(010) RhIrO4 surface (space group No. 65), 6.4 Å slab; PBEsol; density of states within about 0.2 eV of the Fermi level 0.651 states/eV per atom
Mg2Bi (space group No. 38); r2SCAN; density of states within about 0.2 eV of the Fermi level 0.362 states/eV per atom
rhombohedral lanthanum aluminum oxide; WC (remark: doubtful: it includes the strain energy of another functional's geometry); energy of formation -3.4 eV per atom [expt.: formation enthalpy = -3588 kJ/mol for La2Al2O6 (298 K)]
(100) In3P2Sb surface (space group No. 119), 8.8 Å slab; HSEsol; electron affinity 3.9 eV
(10-10) wurtzite magnesium telluride surface, 8.0 Å slab; LDA (remark: doubtful: it includes the strain energy of another functional's geometry); surface energy 0.4 J/m²
(010) ordered NbAs1.5P0.5 surface (space group No. 8), 6.7 Å slab; PBEsol; work function 4.6 eV
PdAgCu2 (space group No. 123), neutral Cu on the Ag site, supercell size: 32 atoms, reference: pure elements; PET-OMat-S (machine-learned potential); defect formation energy -0.1 eV
Sn4SSe2Te (space group Pm), sheet, 1 layer; rev-vdW-DF2 (remark: doubtful); ionization potential 4.6 eV
TiAsCl (space group P3m1); r²SCAN+rVV10; energy of formation -1.1 eV per atom
(010) CuInSeS surface (space group No. 9), 4.0 Å slab; PBE; computed smallest direct gap 1.642 eV [expt.: bulk CuInSeS (alloy, I-42d): band gap = 1.2 eV]
Ge2ScSbTe5 (space group Cm), (010) surface, 11.9 Å film; HSE06; computed band gap 1.2 eV
(10-10) 4H-elemental silver surface (space group No. 194), 10.2 Å slab; PBEsol (remark: doubtful); density of states within about 0.2 eV of the Fermi level 0.331 states/eV per atom
beta-hafnium nitride chloride, neutral missing Cl atom, supercell of 24 atoms; PBE+D3(BJ) (remark: doubtful); net spin moment of the cell 0.248 μB; largest spin moment on one atom 0.036 μB
(010) Li2RuSb2 surface (space group No. 63), 21.0 Å slab; PBEsol; density of states within about 0.2 eV of the Fermi level 0.424 states/eV per atom
VCo3N (space group P4/mmm); HSE06; computed band gap 0.0 eV
Si6CGe5 (space group No. 8); PBEsol; density of states within about 0.4 eV of the Fermi level 0.093 states/eV per atom
CaLi2 (space group No. 141); PBEsol; density of states within about 0.4 eV of the Fermi level 0.745 states/eV per atom
(111) vacancy-ordered double perovskite rubidium hexabromostannate surface (space group No. 225), 19.1 Å slab; r2SCAN; electron affinity 4.9 eV
costibite cobalt antimony sulfide, Fe incorporated on the Co sublattice, sublattice concentration 1/8; PBE (remark: doubtful: it includes the strain energy of another functional's geometry); substitution energy 0.3 eV
MoW2S3Se3, sheet; PBEsol; mean distance to the nearest neighbour 2.438 Å; height between the outermost atoms 3.235 Å; lattice constant a 5.554 Å; mean distance from W to its 6 nearest neighbours 2.459 Å; mean distance from Mo to its 6 nearest neighbours 2.459 Å
MgZn2S2Se (space group No. 119); PBE (remark: without LO-TO splitting); top optical phonon 351 cm⁻¹
Sc2CO (space group R-3m), neutral Sc vacancy, 28-atom cell, from the pure elements; SCAN (remark: doubtful: it includes the strain energy of another functional's geometry); defect formation energy 7.3 eV
Sb3GaSe4Te2, nanosheet; BLYP (remark: doubtful); ionization potential 4.5 eV
2H-tin(IV) sulfide (space group No. 164), nanosheet, 4-layer-thick film; r²SCAN+rVV10; ionization potential 6.9 eV [expt.: SnS2 (P-3m1): ionisation energy = 6.44 eV (single crystal, 300 K, slight surface contamination, possible band bending, XPS)]
ordered Hf0.25Zr0.75Se2 (space group No. 164), nanosheet, 2-layer-thick film; r²SCAN+rVV10; ionization potential 5.8 eV
Ga2AsBr (space group No. 160), S incorporated on the Br sublattice, with 25% sulfur and -0.5% equibiaxial strain parallel to (0001) in the ordered crystal's frame; LDA; computed widest gap near the Fermi level 0.852 eV; computed gap between filled and empty levels 0.000 eV
Hf2ZrS6 (space group C2/m), sheet, 1 layer; LDA (remark: doubtful); mean electron mass 0.41 electron masses
SiC (silicon carbide) (space group No. 187), (11-20) surface plane, 7.7 Å slab; PET-OMat-S (machine-learned potential); surface energy 2.1 J/m² [expt.: SiC (hexagonal, P63mc): mean surface energy = 3 J/m²]
(010) Li4AlTaO6 surface (space group No. 38), 15.5 Å slab; PBE0@PBE; computed band gap 5.9 eV
hcp Ir (space group P63/mmc), (10-10) surface, 14.3 Å film; PBE; work function 5.5 eV [expt.: Ir (phase not stated): work function = 5.4 eV (value at 0 K, vacuum thermionic emission)]
L11 NiCu (space group R-3m); r2SCAN; density of states within about 0.2 eV of the Fermi level 0.772 states/eV per atom; mean Fermi velocity 4.022 10⁵ m/s; spin polarisation near the Fermi level -51.50 %; largest spin moment on one atom 0.408 μB
Hf2TiN3 (space group No. 71); PET-MAD-S 1.6 (machine-learned potential); energy of formation -1.9 eV per atom